DFT results

GGA-PBEsol run on RuGe2 (Cmce), -2% biaxial strain in the (001) plane finished: theoretical band gap = 0.00 eV
GGA-PBEsol run on Sr2HfSnO6 (P4/m), +1% biaxial strain in the (001) plane finished: theoretical band gap = 3.41 eV
vdW-DF-cx run on MgZn2O3 (Cm) finished: theoretical band gap = 1.61 eV; vs experimental value: MgZn2O3 (alloy, P63mc): band gap 3.99 eV (film, optical transmission)
SCAN run on NbMo3N4 (P2/m) finished: theoretical band gap = 0.00 eV
GGA-PBE run on InGaAl4N6 (Cm), -1.5% uniaxial strain along [100] finished: theoretical band gap = 2.51 eV
GGA-PBE run on Pd3La3TlGa2 (P3), on the lattice of Mg3La3TlGa2 finished: theoretical band gap = 0.00 eV
TPSS run on InAlSb2 (Amm2) finished: theoretical band gap = 0.00 eV
HSE06@PBE run on tin dioxide (Fd-3m) finished: theoretical band gap = 3.50 eV; vs experimental value: SnO2 (tetragonal, P42/mnm): band gap 3.6 eV
r²SCAN run on aluminum tantalate (Cmc2_1), on the lattice of ScTaO4 finished: theoretical band gap = 4.02 eV
GGA-PBEsol run on indium sulfide (R-3c), -1.5% biaxial strain in the (11-20) plane finished: theoretical band gap = 0.56 eV; vs experimental value: unstrained In2S3 (β, I41/amd): band gap 2.1 eV (indirect)
PW91 run on SrZrN2 (R-3m) finished: theoretical band gap = 0.34 eV
HSEsol run on Ge2BiAsTe5 (P3m1), P3m1 order with 20% unlike pairs finished: theoretical band gap = 0.63 eV
HSE06@PBE run on SrLaZnNbO6 (F-43m) finished: theoretical band gap = 5.34 eV
PBE0 run on Lu2ScAlO6 (P4/mmm) finished: theoretical band gap = 4.84 eV
PW91 run on tetragonal strontium zirconate (I4/mcm) finished: theoretical band gap = 3.56 eV
HSE06@PBE run on CdZn2Se3 (Cc) finished: theoretical band gap = 1.75 eV